Calculated properties

When EuPdZn2In2 (space group Cmcm) is calculated with PBE+U, the atomic volume is 22.4 Å^3/atom. As measured, unstrained AlAs (F-43m) has a volume of 22.67 Å³/atom (diffraction). We ran GGA-PBE on aluminum arsenide (AlAs) ((110) biaxial strain, ε = -0.8%) and found that its atomic volume is 23.3 Å^3/atom. We ran GGA-PBEsol on stannic oxide (SnO2) (space group C2/c) (remark: doubtful) and found that its hole effective mass (harmonic mean over directions) is 1.458 m_e. When alpha-Sr3P2O8 (space group R-3m) (+1.6% biaxial strain in the (0001) plane) is calculated with LDA, the relative change in the (0001) interplanar spacing is -0.889 %. When tantalum monocarbide (TaC) (space group P63/mmc) is calculated with GGA-PBEsol, the D(E) averaged from about 0.2 eV below to about 0.2 eV above EF is 0.413 states/eV per atom and the Fermi-surface average of vF is 6.403 10⁵ m/s. We ran PET-MAD-S 1.6 (machine-learned potential) on TiTaNbN3 (space group Pmm2) and found that its atomic volume is 10.5 Å^3/atom. In experiments on unstrained Te (P3221), the volume is 33.77 Å³/atom (diffraction). We ran rSCAN on tellurium (Te) (space group Pm-3m) (uniaxial [110] strain of -3%) and found that its atomic volume is 32.2 Å^3/atom. We ran optB88-vdW on BaSiN2 (space group P-6m2) and found that its D(E) averaged from about 0.2 eV below to about 0.2 eV above EF is 0.424 states/eV per atom and its Fermi-surface average of vF is 5.731 10⁵ m/s. We ran MACE-MPA-0 (machine-learned potential) on Sc6TiTe2 (space group P-62m) and found that its bulk modulus is 53 GPa. We ran GGA-PBEsol on AgCo3 (space group Pm-3m) (fixed RhCo3 cell) and found that its magnetic moment per atom is 1.29 Bohr magnetons per atom. When ScZnTlC2 (space group P-4m2) is calculated with MACE-MPA-0 (machine-learned potential) (remark: without LO-TO splitting), the top zone-centre optical mode is 430 1/cm. When inverse spinel magnesium gallate (space group Imma) is calculated with PW91, the computed lowest direct bandgap is 2.449 eV. When CdZn2SeTe2 (space group Cm) (+2.4% biaxial strain parallel to (010), zero out-of-plane strain) is calculated with PBE0@PBE, the computed lowest direct bandgap is 1.903 eV. When WMoSTe3 (space group P3m1) is calculated with r²SCAN+rVV10 (remark: doubtful: it includes the strain energy of another functional's geometry), the heat of formation is -0.35 eV atom⁻¹. We ran GGA-PBE on Ga2NP (space group P3m1) and found that its heat of formation is -0.19 eV atom⁻¹. When KLiTa2O6 (space group R3) (pressure: 6 GPa) is calculated with HSE06@PBE, the computed lowest direct bandgap is 4.925 eV. When Ni2V2N (space group P4/mmm) is calculated with SevenNet-0 (machine-learned potential), the shear modulus (VRH average) is 79.48 GPa, the polycrystalline Young's modulus (Hill) is 212.9 GPa, the C11 is 464.4 GPa, the C12 is 174.4 GPa, the C13 is 109.7 GPa and the C33 is 324.8 GPa. We ran GGA-PBE on InGaNAs (space group P3m1) and found that its atomic volume is 19.6 Å^3/atom. We ran MACE-MPA-0 (machine-learned potential) on Cu2TiSnO6 (space group R3) and found that its lowest optical phonon frequency at Γ (imaginary shown as negative) is 89.39 1/cm. When a free-standing 2D crystal of gallium(II) selenide (GaSe) is calculated with rSCAN, the EA is 3.71 eV. In experiments on BAsO4 (I-4), the volume is 11.26 Å³/atom (diffraction). When cristobalite-type BAsO4 (space group I-4) is calculated with PET-OMat-S (machine-learned potential), the atomic volume is 12.0 Å^3/atom. We ran LDA on Hf2Sn2PtTe10 (space group P3m1) and found that its heat of formation is -0.43 eV atom⁻¹. When ordered Ge0.5Si2.5N4 (space group Pm) (uniaxial [010] strain of +2%) is calculated with r²SCAN, the hole effective mass (harmonic mean over directions) is 1.025 m_e and the uniaxial stress (+ tensile, − compressive) is 9.898 GPa. We ran LAK on platinum diantimonide (PtSb2) (space group P-3m1) and found that its D(E) averaged from about 0.4 eV below to about 0.4 eV above EF is 0.475 states/eV per atom.